Calculations on Mg₃Zn (P6̄m2) with hybrid DFT (HSE06) yield a calculated band gap Eg of 0.00 eV.
Calculations on LaTeO (I4/mmm) with hybrid DFT (HSE06) yield a calculated band gap Eg of 1.22 eV.
With hybrid DFT (HSE06), we obtain for monoclinic Cu₂GeS₃ ((010)-plane biaxial strain: +1.5%, cell clamped out of plane) a calculated band gap Eg of 1.24 eV. Experimentally, unstrained Cu2GeS3 (Cc) has a band gap of 1.59 eV (exciton photoluminescence).
With hybrid DFT (HSE06), we obtain for wolframite-type NbGaO₄ a calculated band gap Eg of 4.67 eV.